Within PBEsol, Sc (R-3m) (+2% biaxial strain parallel to (0001)) is found to have a lattice parameter along the a axis of 3.321 Å, a unit-cell edge length c of 22.86 Å, a ρ of 3.078 g/cc, a mean nearest-neighbour distance of 3.168 Å, a minimum distance from Sc to its nearest neighbors of 3.154 Å and a longest Sc–neighbour distance in the first coordination sphere of 3.321 Å. In experiments on unstrained Sc (hexagonal, P63/mmc), the density is 2.99 g/cm³ (298 K).

Y4SiO8 (C2/m) (at 1.5 GPa) was studied in PBEsol, where its theoretical energy band gap equals 3.5 eV.

cubic perovskite PbCsCl3 (+1.6% biaxial strain parallel to (001)) was studied in HSE06@PBE, where its theoretical smallest valence-to-conduction band gap at the same k-point equals 2.851 eV.

Within PBEsol, SrAl4 (I4/mmm) (+1.5% biaxial strain in the (110) plane) is found to have a relative change in the (110) interplanar spacing of -0.870 %.

Within HSE06@PBE, an atomically thin sheet of GeS (uniaxial strain of +1.5% parallel to the shortest primitive vector) is found to have an EA of 3.0 eV.

Within r²SCAN, AuAg (P-6m2) is found to have an average volume per atom of 17 Å³/atom.

Within PBEsol, L12 FeNi3 (Pm-3m) is found to have a DOS within ~0.2 eV of EF of 0.718 states/eV per atom, an average electron speed at the Fermi level of 3.077 10⁵ m/s, a spin polarization near the Fermi level of -57.15 % and a max. atomic spin moment ms of 2.867 μ_B. In the lab, it shows an ordered moment of 2.97 μB (for Fe, neutron diffraction).

GaAlO3 (Imma) was studied in PBEsol, where its ρ equals 5.243 g/cc, its mean nearest-neighbour distance equals 1.847 Å, its lattice parameter along the a axis equals 5.177 Å, its lattice parameter b equals 7.456 Å, its unit-cell edge length c equals 4.749 Å and its ⟨d⟩ from the Ga site to its 12 NNs equals 2.532 Å.

Within PBEsol, InGaAlN3 (Cm) (+3% biaxial strain in the (001) plane) is found to have a lattice parameter along the a axis of 12.48 Å, a lattice parameter b of 3.362 Å, a unit-cell edge length c of 7.601 Å, a ρ of 5.489 g/cc, a mean nearest-neighbour distance of 1.962 Å and a minimum distance from N to its nearest neighbors of 1.893 Å.

SrCsI3 (Pm-3m) was studied in B3PW91, where its theoretical smallest valence-to-conduction band gap at the same k-point equals 5.187 eV.

Mg2Sb2O5 (P-3m1) was studied in rev-vdW-DF2, where its orientationally averaged effective hole mass (harmonic average) equals 1.515 m_0.

AlAu2Mg (P6_3/mmc) (uniaxially strained by -1% along [0001]) was studied in PBE, where its lattice parameter along the a axis equals 4.421 Å, its unit-cell edge length c equals 8.628 Å, its ρ equals 10.12 g/cc, its mean nearest-neighbour distance equals 2.721 Å, its minimum distance from Au to its nearest neighbors equals 2.660 Å and its longest Au–neighbour distance in the first coordination sphere equals 2.958 Å.